Computed values

Q: What does r2SCAN give for Pd substituting for V (site 3 of 3) in BaV3O8 (P21/m) (1 in 12)?
A: The lattice constant a is 7.420 Å, the cell parameter along the b axis is 5.553 Å, the cell length c is 8.207 Å, the d_avg (doped site to nearest atom) is 1.921 Å and the relative change in volume per atom is 0.432 %.

Q: What does r2SCAN give for orthorhombic VSnS₄ (No. 74)?
A: The lattice constant a is 6.686 Å, the cell parameter along the b axis is 7.458 Å and the cell length c is 10.27 Å.

Task: estimate the r2SCAN result for an Ag dopant on a Pt site in tetragonal YPt₂Cu (No. 123) (substituted fraction x = 1/16).
Answer: lattice constant a 4.125 Å, cell length c 3.955 Å, avg. dopant–NN distance (12 neighbors) 2.907 Å and relative change in volume per atom 0.826 %

Task: estimate the r2SCAN result for Sb substituting for In in CsCl-type RhIn (Pm-3m) (1 in 16).
Answer: lattice constant a 3.208 Å, avg. dopant–NN distance (8 neighbors) 2.705 Å and relative change in volume per atom 0.344 %

Q: What does HSE06+D3 give for WMoSSe3 (Pmc21)?
A: The lattice constant a is 3.234 Å, the cell parameter along the b axis is 5.596 Å, the cell length c is 13.01 Å, the theoretical density is 7.743 g/cm3, the average distance from each atom to its closest neighbor is 2.446 Å and the mean interlayer distance is 6.503 Å.

Task: estimate the HSE06 result for triclinic ordered Ba₁.₅Sr₀.₅SnTe₃ (No. 1).
Answer: lattice constant a 6.886 Å, mean interatomic distance between barium and its 6 nearest neighbouring atoms 3.474 Å and mean interatomic distance between strontium and its 6 nearest neighbouring atoms 3.387 Å

Task: estimate the HSE06 result for a Ge dopant on a vanadium site (site 1 of 2) in orthorhombic BaV₂O₆ (No. 21) (substituted fraction x = 1/6).
Answer: lattice constant a 8.429 Å, cell parameter along the b axis 12.77 Å, cell length c 8.025 Å, avg. dopant–NN distance (4 neighbors) 1.745 Å and relative change in volume per atom 0.550 %

Task: estimate the r2SCAN result for a Cd dopant on a Mg site in cubic CaMgAg₄ (No. 216) (substituted fraction x = 1/4).
Answer: lattice constant a 7.894 Å, avg. dopant–NN distance (16 neighbors) 3.311 Å and relative change in volume per atom -0.167 %

Q: What does r2SCAN+D3(BJ) give for Mo2Se3Te (P-6m2)?
A: The lattice constant a is 3.357 Å and the cell length c is 26.56 Å.

Task: estimate the HSE06 result for C substituting for Si in ZrSiO4 (I41/amd) (12.5% C).
Answer: lattice constant a 6.601 Å, cell length c 5.900 Å, avg. dopant–NN distance (4 neighbors) 1.408 Å and relative change in volume per atom -1.676 %

Q: What does r2SCAN give for Ge substituting for Te in wurtzite ZnTe (P63mc) (1 in 18)?
A: The lattice constant a is 4.273 Å, the cell length c is 7.136 Å, the avg. dopant–NN distance (4 neighbors) is 2.461 Å and the relative change in volume per atom is -1.332 %.

Task: estimate the r2SCAN result for MgScS2 (R-3m).
Answer: lattice constant a 3.639 Å and cell length c 18.51 Å

Task: estimate the r2SCAN result for a Pt dopant on a Pd site (next to 8 Pd and 4 W) in tetragonal WPd₇ (No. 139) (substituted fraction x = 1/28).
Answer: lattice constant a 3.925 Å, cell length c 15.50 Å, avg. dopant–NN distance (12 neighbors) 2.730 Å and relative change in volume per atom 0.116 %

Q: What does r2SCAN give for a Sc dopant on a Zr site in cubic ZrRuNiIn (No. 216) (substituted fraction x = 1/8)?
A: The lattice constant a is 6.374 Å, the avg. dopant–NN distance (8 neighbors) is 2.769 Å and the relative change in volume per atom is -0.331 %.

Task: estimate the r2SCAN result for Sr2CoO2Cl2 (I4/mmm).
Answer: lattice constant a 4.039 Å and cell length c 15.25 Å
When it is measured, a = 4.063, c = 15.125 Å (powder X-ray diffraction).

Q: What does PBEsol give for a Bi dopant on a Pb site in tetragonal Cs₂PbCrCl₆ (No. 87) (substituted fraction x = 1/4)?
A: The lattice constant a is 7.444 Å, the cell length c is 10.53 Å, the avg. dopant–NN distance (6 neighbors) is 2.757 Å and the relative change in volume per atom is 0.064 %.